First-principles data

Ru3Si [Fm-3m] by PET-OMat-S (machine-learned potential) -> average volume per atom 13.7 A^3/atom
RhSbS [Pmn21] by sX-LDA -> calculated VBM–CBM gap 0.29 eV
tetragonal BiOBr [P4/nmm], -4.5% biaxial strain in the (001) plane, other dimensions held by HSE06+D3 -> calculated minimum direct band gap 3.986 eV, median ħω of optical transitions 7.107 eV, strain energy per atom 53.40 meV atom⁻¹, average in-plane stress (σ_xx + σ_yy)/2 (tensile > 0) -9.541 GPa; vs experiment: unstrained BiOBr (P4/nmm): smallest direct gap = 3.0 eV (293 K, optical absorption)
ScYAsSb [R3m] by MACE-MPA-0 (machine-learned potential) -> formation enthalpy -1.23 eV/atom
SrAg2SnS4 [I222], -0.8% uniaxial strain along [010] by HSE06 -> calculated VBM–CBM gap 1.18 eV
Bi2RuFeO6 [Cm] by PBEsol -> electronic density of states near the Fermi level (within about 0.2 eV) 0.656 states/eV per atom, spin polarization near E_F -46.27 %, highest spin magnetic moment among all atomic sites 3.353 μ_B
Sc3As2Se [P-3m1] by PBEsol -> elastic modulus C33 146.2 GPa, elastic modulus C44 74.70 GPa, isotropic Poisson ratio (VRH) 0.232, polycrystalline longitudinal sound velocity 5.766 km s⁻¹, v_t (polycrystal) 3.405 km s⁻¹, Debye characteristic temperature from elastic data 414.6 K
Pd3InSn3Bi [Pmm2], at 4.5 GPa by MACE-MPA-0 (machine-learned potential) -> average volume per atom 21.3 A^3/atom
Ca2CdPBi [Cmc21] by AM05 (remark: doubtful: the gap is so narrow that the bands may be crossed or inverted) -> calculated VBM–CBM gap 0.03 eV
CaMgPd2Si2 [P-3m1], -0.5% uniaxial strain along [11-20] by r²SCAN -> average volume per atom 18.2 A^3/atom
InTe2 [P-3m1], +1% biaxial strain in the (10-10) plane, other dimensions held by PBEsol -> electronic density of states near the Fermi level (within about 0.2 eV) 0.559 states/eV per atom, Fermi velocity averaged over the Fermi surface 7.804 10⁵ m/s, strain energy per atom 2.157 meV atom⁻¹, average in-plane stress (σ_xx + σ_yy)/2 (tensile > 0) 1.103 GPa
V2CrMn3 [R-3m] by r²SCAN -> average volume per atom 11.7 A^3/atom
O2IF [Cc] by TASK (remark: doubtful) -> m_h* (harmonic average over directions) 2.450 m₀
Mg3CdHf4Pd6 [Pm] by PET-OMat-S (machine-learned potential) -> shear modulus (VRH average) 29.79 GPa, VRH Young's modulus 81.70 GPa, isotropic Poisson ratio (VRH) 0.371, polycrystalline longitudinal sound velocity 3.902 km s⁻¹, v_t (polycrystal) 1.765 km s⁻¹, Debye characteristic temperature from elastic data 221.8 K
HgZn6Se7 [R3m] by HSE06 -> average volume per atom 24.0 A^3/atom
Al4SiC4 [P63mc] by HSE06 -> calculated minimum direct band gap 2.712 eV, m_h* (harmonic average over directions) 1.013 m₀; vs experiment: smallest direct gap = 3.2 eV (hexagonal wurtzite-type Al4SiC4, phase modulated spectroscopic ellipsometry)
YAgO2 [P63/mmc] by PBEsol -> formation enthalpy -2.35 eV/atom
Nb4CrMoB4 [P4/m], on the lattice of Nb4CrCuB4 by PBEsol -> bulk elastic modulus 316 GPa
InPtSi [Pnma] by PBEsol -> average volume per atom 17.6 A^3/atom
NiAs-type ScTe [P63/mmc], -1% biaxial strain in the (10-10) plane by PBEsol -> average volume per atom 24.2 A^3/atom
cubic potassium chlorostannate [Fm-3m], +2% biaxial strain in the (001) plane by LDA -> average volume per atom 25.4 A^3/atom; vs experiment: unstrained K2SnCl6 (Fm-3m): volume = 27.45 Å³/atom (diffraction)
In3Ga3P2As4 [P3m1], +0.8% biaxial strain in the (11-20) plane by r²SCAN -> calculated VBM–CBM gap 0.31 eV
AuF2 [Cmce] by LDA -> average volume per atom 14.2 A^3/atom
Rh5Al3 [Cmmm], +2% biaxial strain in the (010) plane, other dimensions held by HSE06 -> electronic density of states near the Fermi level (within about 0.2 eV) 0.339 states/eV per atom, strain energy per atom 16.61 meV atom⁻¹, average in-plane stress (σ_xx + σ_yy)/2 (tensile > 0) 9.388 GPa
Hf2RuAl3 [P63/mmc] by optPBE-vdW -> formation enthalpy -0.58 eV/atom
Cs3RhO4 [I4/mmm] by PBEsol -> magnetic moment 0.25 μB per atom
NiCo2CuSn4 [C2/m] by HSE06 -> calculated VBM–CBM gap 0.00 eV
MgHg2Zn3Se6 [Pmm2] by GW (G₀W₀@r²SCAN) -> calculated minimum direct band gap 1.429 eV, median ħω of optical transitions 5.804 eV
Ca2Mg2SiGe [Cm] by PBEsol -> average volume per atom 22.5 A^3/atom
Cs2K2ZrSe4 [C222] by HSE06 -> average volume per atom 50.9 A^3/atom
C4Se6 [P21/c], at 4 GPa by r²SCAN+D3(BJ) (remark: doubtful) -> conduction-band effective mass 1.20 m₀
CaCoSb2 [P4/nmm], at 2 GPa by LDA (remark: doubtful: differences from other cells or methods may come from unequal k-meshes, smearings or other settings) -> magnetocrystalline anisotropy per atom (positive favours an easy axis over an easy plane) 0.009 meV atom⁻¹, magneto-crystalline anisotropy energy (MAE) per volume (positive values favour an easy axis) 0.068 MJ/m³